{"compound": "HfTi2Nb2N5", "space_group": "R-3m", "method": "PET-MAD-S 1.6 (machine-learned potential)", "remark": "without LO-TO splitting", "highest optical phonon frequency at Γ [cm-1]": 569}
{"compound": "ordered Al0.5In1.5O3", "space_group": "R32", "system": "R3-type order, 38% pairs of dissimilar atoms", "method": "DFT (LDA)", "remark": "doubtful", "reciprocal of the direction-averaged inverse hole effective mass [m_0]": 3.478}
{"compound": "CdCl2", "space_group": "P-4m2", "method": "PBE0@PBE", "calculated minimum direct energy gap [eV]": 5.060, "experiment": "CdCl2 (R-3m): band gap 6.4 eV (single crystal, near-normal-incidence reflectance)"}
{"compound": "HgCsBr3", "space_group": "P6_3mc", "method": "DFT-PBE", "calculated minimum direct energy gap [eV]": 1.684, "experiment": "HgCsBr3 (trigonal noncentrosymmetric, P32): band gap 3.0 eV (powder, UV-vis diffuse reflectance)"}
{"compound": "Ti4C3N", "space_group": "R-3m", "method": "DFT-PBE", "lattice constant a [Å]": 3.052, "unit-cell parameter c [Å]": 29.86, "ρ [g/cm^3]": 4.996, "mean nearest-neighbour distance [Å]": 2.140, "minimum first-shell coordination distance d_min of N [Å]": 2.171, "maximum first-shell bond length around nitrogen [Å]": 2.171}
{"compound": "Cd3SSe2", "space_group": "Imm2", "method": "DFT-PBEsol", "reciprocal of the direction-averaged inverse hole effective mass [m_0]": 0.169}
{"compound": "Cu2Mg5O7", "space_group": "I4/mmm", "method": "SevenNet-0 (machine-learned potential)", "bulk modulus B [GPa]": 155}
{"compound": "ZrCoP", "space_group": "F-43m", "method": "MACE-MPA-0 (machine-learned potential)", "Voigt–Reuss–Hill shear modulus [GPa]": 60.94, "VRH-averaged elastic modulus E [GPa]": 165.3, "stiffness matrix element C11 [GPa]": 282.5, "stiffness matrix element C12 [GPa]": 146.6, "stiffness matrix element C44 [GPa]": 56.68, "isotropic Poisson ratio (VRH)": 0.356}
{"compound": "Sn2ZnMgO6", "space_group": "R3", "method": "TASK", "reciprocal of the direction-averaged inverse hole effective mass [m_0]": 2.160}
{"compound": "Zn2Na2CSe", "space_group": "P4mm", "method": "DFT-PBEsol", "remark": "without LO-TO splitting", "highest optical phonon frequency at Γ [cm-1]": 488}
{"compound": "ordered Cd0.5Hg0.5S", "space_group": "R3m", "method": "mBJ", "calculated band gap [eV]": 1.41}
{"compound": "CoAuInBi", "space_group": "Pmn21", "method": "DFT-PBEsol", "DOS within ~0.2 eV of E_F [states/eV per atom]": 0.613}
{"compound": "Zn6SeTe5", "space_group": "P3m1", "system": "-2% uniaxial strain along [1-100]", "method": "DFT-PBEsol", "electron effective mass [m_0]": 0.11}
{"compound": "ordered InTe0.5S0.5", "space_group": "Ima2", "method": "PET-MAD-S 1.6 (machine-learned potential)", "volume per atom [Å^3/atom]": 30.0}
{"compound": "H2TaNbO6", "space_group": "R32", "method": "DFT (LDA)", "volume per atom [Å^3/atom]": 8.7}
{"compound": "cubic Pb2MgTeO6", "method": "PET-OMAD-S (machine-learned potential)", "remark": "without LO-TO splitting", "highest optical phonon frequency at Γ [cm-1]": 749, "experiment": "highest zone-centre phonon 761 cm⁻¹ (powder, Raman)"}
{"compound": "orthorhombic ZnSiN2", "space_group": "Pna2_1", "system": "[100] axis strained uniaxially by +1.5%", "method": "HSE06@PBE", "calculated band gap [eV]": 4.81}
{"compound": "FeRbTe2", "space_group": "C2/c", "system": "(100)-plane biaxial strain: +1.5%", "method": "DFT-r2SCAN", "largest local magnetic moment (spin contribution) [Bohr magnetons]": 3.335}
{"compound": "AlGa2ScN4", "space_group": "P-42m", "method": "PET-OMat-S (machine-learned potential)", "bulk modulus B [GPa]": 160}
{"compound": "Hf4C3N", "space_group": "Cmmm", "method": "PET-OMAD-S (machine-learned potential)", "bulk modulus B [GPa]": 240}
{"compound": "MgO", "space_group": "F-43m", "method": "DFT-PBEsol", "ρ [g/cm^3]": 2.798, "mean nearest-neighbour distance [Å]": 1.981, "lattice constant a [Å]": 4.574, "avg. NN distance at the Mg site (4 neighbors) [Å]": 1.981, "experiment": "MgO (periclase, Fm-3m): density 3.56 g/cm³ (listed as specific gravity)"}
{"compound": "NiFeB2", "space_group": "Pmn2_1", "method": "rev-vdW-DF2", "calculated band gap [eV]": 0.00}
{"compound": "Mo3TiN4", "space_group": "P-6m2", "system": "(0001)-plane biaxial strain: +0.75%", "method": "DFT-PBE", "volume per atom [Å^3/atom]": 10.1}
{"compound": "FeTi4BSi", "space_group": "Cmc2_1", "method": "DFT-PBE", "magnetic moment [μ_B/atom]": 0.00}